RuCoNiSi6 [Imm2], (100) surface, 7.6 Å film / DFT-PBE / calculated band gap E_g: 0.00 eV
AlGa2Sb3 [P3m1], (11-20)-oriented surface, t_film = 6.6 Å / DFT-PBEsol (remark: doubtful: the gap is so narrow that the bands may be crossed or inverted) / calculated band gap E_g: 0.10 eV
SnPbO2 [P4/nmm], 2D sheet, number of layers: 1 / revPBE+D3(BJ) / calculated band gap E_g: 2.81 eV
CuNiIrRu [Pmm2] / PW91 / calculated band gap E_g: 0.00 eV
bismuth phosphide (BiP) [R3m], (11-20)-oriented surface, t_film = 8.1 Å / DFT-PBE / calculated band gap E_g: 0.00 eV
GeAs [P4/mmm] / DFT-PBEsol / calculated band gap E_g: 0.00 eV [experiment: GeAs (monoclinic layered, C2/m): band gap = 0.8 eV (single crystal, 77 K, scanning tunnelling spectroscopy)]
Ga2Al4As3Sb3 [Pm] / DFT-PBEsol / calculated band gap E_g: 0.39 eV
BiV3Sb [R-3m] / WC / calculated band gap E_g: 0.00 eV
titania (TiO2) [I4/mmm] / GW (G0W0 from PBEsol) / calculated band gap E_g: 3.23 eV [experiment: TiO2 (anatase, I41/amd): band gap = 3.2 eV (bulk value)]
BiSrBa [Imm2] / DFT-PBE / calculated band gap E_g: 0.00 eV
fcc titanium, (001)-oriented surface, t_film = 6.1 Å / DFT-PBE / calculated band gap E_g: 0.00 eV [experiment: bulk Ti (hexagonal): band gap = 0 eV (a metal, no gap)]
Li4SO [P4/mmm] / GW (G0W0 from PBE) / calculated band gap E_g: 4.68 eV